DFT results

- Ti2AlCu in P4mm: PBEsol density 5.207 g/cm³, mean distance to the nearest neighbour 2.646 Å, lattice constant a 2.847 Å, lattice constant c 7.330 Å, mean distance from the Al site to its 14 nearest neighbours 2.871 Å
- Al2TeSe in P3m1: r²SCAN+D3(BJ) energy of formation -0.59 eV/atom
- Ru₂FeSn in No. 225: SevenNet-l3i5 (machine-learned potential) lowest optical phonon at the zone centre (negative if imaginary) 125.8 cm⁻¹
- PdNi₃ in No. 65: LAK net moment 0.70 μB/atom; vs measured: Ni0.75Pd0.25 (alloy, Fm-3m): saturation moment per atom 0.59 μB
- tetragonal PbTiO₃ in No. 99, +3% (001) biaxial strain, out-of-plane dimension fixed: r²SCANh calculated band gap 2.86 eV
- Ba₃AsPO₈ in No. 160, +4.5% uniaxial deformation along [0001]: r2SCAN volume 15.6 Å³/atom
- Hf₂SnO₆ in No. 164: PW91 mean electron mass 0.62 m_e
- AgInSnO₄ in No. 26: PBE density of states within about 0.4 eV of the Fermi level 0.046 states/eV per atom
- IrCo₂Al in No. 71: PBEsol (remark: doubtful: the average over energy may be far from the value at the Fermi level itself, and can even change the other way) density of states within about 0.2 eV of the Fermi level 1.046 states/eV per atom
- Cs2HfS3 in P21/m, -2.25% uniaxial strain along [001]: PBEsol lattice constant a 8.319 Å, lattice constant b 3.873 Å, lattice constant c 10.57 Å, density 5.307 g/cm³, mean distance to the nearest neighbour 2.752 Å, shortest distance from Hf to its first shell of neighbours 2.385 Å
- CsCdF₂I in No. 47, +1% (001) biaxial strain, out-of-plane dimension fixed: PBE+D3(BJ) hole mass (harmonic mean over directions) 0.714 m_e, energy relative to the unstrained cell 1.376 meV/atom, mean in-plane stress, positive in tension 0.792 GPa
- hexagonal close-packed Zn, -1% uniaxial deformation along [0001]: PET-OMat-S (machine-learned potential) (remark: doubtful: it relaxed to a cell whose proportions differ from the given one's by over 8%) lowest optical phonon at the zone centre (negative if imaginary) 67.99 cm⁻¹
- CuAu-ordered InGaSb2 in P-4m2: r2SCAN volume 32.0 Å³/atom
- InAl₂As₂Sb in No. 156: PBEsol calculated band gap 0.00 eV
- As₃Al₂N₂P₃ in No. 160, P = 2.5 GPa: CHGNet 0.3.0 (machine-learned potential) volume 17.3 Å³/atom
- TiTaMoAl in No. 216: PBEsol energy of formation -0.21 eV/atom
- LiMg6CrO8 in P4/mmm: mBJ largest spin moment on one atom 2.722 μB
- Sc₂In₃AlN₆ in No. 6, +1% uniaxial deformation along [100]: PBEsol energy relative to the unstrained cell 0.962 meV/atom, uniaxial stress, positive in tension 2.815 GPa
- HfNbTi₂Si₄ in No. 47, P = 10 GPa: r2SCAN lattice constant a 3.581 Å, lattice constant b 4.328 Å, lattice constant c 7.509 Å, density 6.842 g/cm³, mean distance to the nearest neighbour 2.567 Å, shortest distance from Si to its first shell of neighbours 2.533 Å
- MoTi₃Nb₂N₆ in No. 123, cell parameters taken from HfTi₃Nb₂N₆: PBEsol density of states within about 0.4 eV of the Fermi level 0.523 states/eV per atom
- LiAg₂ in No. 227: MACE-MPA-0 (machine-learned potential) energy of formation -0.09 eV/atom
- Al3NPAs in Imm2: PET-OMAD-S (machine-learned potential) energy of formation -0.57 eV/atom
- TaMoN₂Cl₂ in No. 187: r²SCAN+rVV10 density of states within about 0.2 eV of the Fermi level 0.459 states/eV per atom
- NaSbSeTe, 2D form, uniaxial strain of -1.2% parallel to the shortest primitive vector: RPBE calculated smallest direct gap 0.657 eV